Simulation summary

Ba2AuP (R3m) / LC-ωPBE+SOC / bulk modulus B_0: 25 GPa
monoclinic Mn1 Ni1 Si1 (Cm, #8) / DFT-PBEsol / heat of formation: -0.43 eV per atom
Ru4IrNi (P3m1) / hybrid DFT (HSE06) / heat of formation: 0.10 eV per atom
cubic Cd3 In1 (Pm-3m, #221), +2.4% biaxial strain parallel to (001) / WC (remark: without LO-TO splitting) / maximum zone-center phonon frequency (no LO-TO splitting): 127 cm^-1
CdFe3N4 (Pc) / vdW-DF-cx (remark: doubtful: it includes the strain energy of another functional's geometry) / heat of formation: -0.15 eV per atom
tetragonal uranium diantimonide (USb2) (P4/nmm, #129) / hybrid DFT (HSE06) (remark: not the ground state) / calculated band gap E_g: 0.00 eV [experiment: band gap 0 eV (a metal, no gap)]
monoclinic Al3 Ga1 P2 Sb2 (Cm, #8), +2% biaxial strain parallel to (001) / hybrid DFT (HSE06) / calculated band gap E_g: 0.82 eV
rhombohedral Ni1 Rh3 (R-3m, #166) / DFT-PBEsol / heat of formation: 0.04 eV per atom
triclinic C4H5NO4S (P-1, #2) / HSE06+D3(BJ) / average electron effective mass: 2.65 m_e
YAlO3 (Pnma), +3% biaxial strain in the (100) plane / PET-OMat-S (machine-learned potential) / average volume per atom: 10.8 Å^3/atom [experiment: unstrained YAlO3 (P63/mmc): volume 12.34 Å³/atom (diffraction)]
trigonal Cd1 Se1 Te2 Zn2 (P3m1, #156) / PET-OMAD-S (machine-learned potential) / C44: 17.99 GPa / Hill-averaged Poisson ratio: 0.320 / speed of sound (longitudinal, polycrystalline): 3.595 km s⁻¹ / transverse sound velocity v_t of the polycrystalline aggregate: 1.850 km s⁻¹ / θ_D^el: 202.9 K
rock-salt hafnium carbide (Fm-3m, #225) / DFT (r2SCAN) / average volume per atom: 12.4 Å^3/atom
Co5Al (P-62m) / PET-OMat-S (machine-learned potential) / average volume per atom: 11.2 Å^3/atom
tetragonal Br1 I3 In2 La2 O4 (I4mm, #107) / OFR2 / calculated E_g^dir: 0.854 eV
orthorhombic C2H3N5O2 (P2_12_12_1, #19) / DFT (LDA) / average volume per atom: 8.8 Å^3/atom [experiment: volume 9.82 Å³/atom (293 K, diffraction)]
tetragonal Cd2 Hg2 Mg1 Te5 (I-4m2, #119), ε_[001] = +2%, uniaxial / DFT (r2SCAN) / calculated E_g^dir: 0.581 eV
orthorhombic Co2 Mn1 Pd5 (Cmmm, #65) / DFT (r2SCAN) / calculated band gap E_g: 0.00 eV
triclinic C20H8F2Mn2O8S2 (P-1, #2) / r2SCAN+rVV10 / average volume per atom: 12.5 Å^3/atom
monoclinic In1 Na4 S8 Sc1 Y2 (C2/m, #12), +3% biaxial strain parallel to (100) / DFT (LDA) / calculated band gap E_g: 0.90 eV
hexagonal Ge2 Hf3 Ni3 Si1 (P-62m, #189) / DFT-PBEsol / average DOS within approximately ±0.2 eV of the Fermi level: 0.496 states/eV per atom
trigonal Be5 Hg3 S7 Se1 (P3m1, #156), +2.4% biaxial strain parallel to (10-10), zero out-of-plane strain / DFT (r2SCAN) / elastic strain energy: 12.21 meV per atom / average of the two in-plane principal stresses (tension taken as positive): 4.250 GPa
monoclinic C6H9N3Se2 (P2_1, #4) / HSE06+D3 / average volume per atom: 13.3 Å^3/atom
manganese aluminum boride MAB phase, +1.2% biaxial strain parallel to (100) / optPBE-vdW / magnetic moment: 0.16 μB/atom
orthorhombic Fe1 Mn1 Ni2 (Pmmm, #47), uniaxial [001] strain of +3%, laterally clamped / DFT (LDA) (remark: not the ground state) / magnetic moment: 1.26 μB/atom
rhombohedral phosphorus sesquisulfide (P4S3) (R-3m, #166) / DFT (LDA) (remark: doubtful: it includes the strain energy of another functional's geometry) / heat of formation: -0.21 eV per atom [experiment: P4S3 (Pnma): formation enthalpy -224.6 kJ/mol (298 K)]
triclinic C51H33Cl3O4S4 (P1, #1) / MGGAC / harmonic mean of the directional hole effective masses: 4.305 m_e
ScAl2Ga2N5 (I-4m2), +1% biaxial strain in the (001) plane / MACE-MPA-0+D3(BJ) (machine-learned potential) / average volume per atom: 11.6 Å^3/atom
triclinic C4H16B5NO11 (P1, #1), -1.5% biaxial strain parallel to (001) / HSE06+D3 / average volume per atom: 9.0 Å^3/atom [experiment: unstrained C4H16B5NO11 (P1): volume 9.50 Å³/atom (120 K, diffraction)]
cubic Co1 Mn4 Nb1 (F-43m, #216) / DFT-PBEsol / heat of formation: -0.04 eV per atom
orthorhombic Cu1 Mn1 Sc2 Si4 (Amm2, #38), +1.2% biaxial strain parallel to (001) / BEEF-vdW / average volume per atom: 14.8 Å^3/atom
Ti5Cu3Pt2 (P3m1) / mBEEF / average DOS within approximately ±0.2 eV of the Fermi level: 0.817 states/eV per atom
monoclinic C6 F1 I2 N3 O6 (C2, #5) / HSE06+D3 / unit-cell parameter a: 11.07 angstrom / b: 8.756 angstrom / cell parameter along the c axis: 6.378 angstrom / density: 2.608 g/cm^3 / average distance from each atom to its closest neighbor: 1.372 angstrom / lattice parameter β (conventional cell): 96.00 °